First-principles data

Calculations on La4SiGeS2 (I-4m2, no. 119) with DFT-r2SCAN yield a formation energy of -1.70 eV/atom.
With SevenNet-l3i5 (machine-learned potential), we obtain for SrPdGa (P-6m2, no. 187) (remark: without LO-TO splitting) a highest zone-center phonon of 167 cm-1.
With revPBE0, we obtain for Mg2TeS (P-4m2, no. 115) a theoretical band gap of 3.25 eV.
With DFT-PBEsol, we obtain for Sr2PdAl (R3m, no. 160) a resistivity at 300 K of 28.1 μΩ cm.
With PET-MAD-S 1.6 (machine-learned potential), we obtain for TiWGe2Si2 (F222, no. 22) a bulk modulus of 152 GPa.
With DFT-PBEsol, we obtain for calcium silicon nitride (I-42d, no. 122) an elastic constant C13 of 109.5 GPa, an elastic constant C33 of 133.4 GPa, an elastic constant C44 of 110.4 GPa, a Poisson's ratio (Hill average) of 0.270, a longitudinal speed of sound in a polycrystal of 8.567 km/s and a transverse speed of sound in a polycrystal of 4.811 km/s.
With r²SCAN+D3(BJ), we obtain for LiI (P-3m1) (-1% uniaxial strain along [1-100]) (remark: without LO-TO splitting) a highest zone-center phonon of 300 cm-1. In experiments on LiI (Fm-3m), the highest zone-centre phonon is 144 cm⁻¹ (film, far-infrared transmission).
With WC, we obtain for Hf2NbRh6Zn3 (Immm, no. 71) a density of states within about 0.4 eV of the Fermi level of 0.455 states/eV per atom.
Calculations on NaRbZnS2 (P3m1, no. 156) with DFT-PBEsol yield a volume of 25.6 Å³/atom.
With DFT (LDA), we obtain for rutile iron dioxide (remark: not the ground state; doubtful) a volume of 8.3 Å³/atom. Experiment gives FeO2 (P1) a volume of 14.21 Å³/atom (diffraction).
With PET-OMat-S (machine-learned potential), we obtain for V2CrW3Pt6 (C2/m) (remark: not the ground state) a bulk modulus of 235 GPa.
Calculations on Ti3Cu (Fm-3m) (on the lattice of Ti3Ir) with DFT-r2SCAN (remark: doubtful: the cells may be in different spin or electronic states, so their differences needn't come from the stated change) yield a density of states within about 0.2 eV of the Fermi level of 1.010 states/eV per atom and a mean Fermi velocity of 2.022 10⁵ m/s.
Calculations on YAuSe2 (R-3m, no. 166) with DFT-r2SCAN yield a lowest optical phonon at the zone centre (negative if imaginary) of 53.20 cm⁻¹.
Calculations on MgCd2S3 (Cmc21, no. 36) with DFT-PBEsol yield a lowest optical phonon at the zone centre (negative if imaginary) of 46.80 cm⁻¹, a mean electronic relative permittivity of 5.341 and a long-wavelength refractive index (mean over directions) of 2.311.
Calculations on CuGa3Sb2Se2 (P-4m2, no. 115) with DFT-HSE06 (remark: without LO-TO splitting) yield a highest zone-center phonon of 250 cm-1.
With PET-MAD-S 1.6+D3(BJ) (machine-learned potential), we obtain for ZnCdSi2As4 (I-4) a volume of 22.3 Å³/atom.
With r²SCAN+D3(BJ), we obtain for double perovskite Ba2LuSbO6 a volume of 14.5 Å³/atom.
Calculations on HgGaAlS3Se (P1, no. 1) with MVS yield an electron effective mass of 0.25 m_e.
With DFT-r2SCAN, we obtain for CsRb2BiF6 (R3, no. 146) (biaxially strained by +0.5% in the (0001) plane) an energy relative to the unstrained cell of 0.174 meV/atom and a mean in-plane stress, positive in tension of 0.243 GPa.
Calculations on Ni3Ag (Pm-3m, no. 221) with SevenNet-0 (machine-learned potential) yield a volume of 12.6 Å³/atom.
Calculations on PtS (P42/mmc) (+2.25% shear strain between [001] and [100]) with LAK yield a theoretical smallest direct gap of 0.798 eV. Experiment gives unstrained PtS (P42/mmc) a band gap of 0.64 eV (thermal gap).
Calculations on Cs2AcLaSeS3 (Pm) with DFT-HSE06 yield a highest zone-centre vibration of the computed cell of 235.9 cm⁻¹ and an energy of mixing from Cs2AcLaS4 and Cs2AcLaSe4 in the P2/m structure of 1.513 meV/atom.
Calculations on H4NI (P4/nmm) with BEEF-vdW yield a formation energy of -0.43 eV/atom. Measurements on H4NI (Fm-3m) find a formation enthalpy of -201.4 kJ/mol, or -0.3479 eV/atom (298 K).
Calculations on Ti2Si3C5 (P3m1) with OFR2 yield an electron effective mass of 0.71 m_e.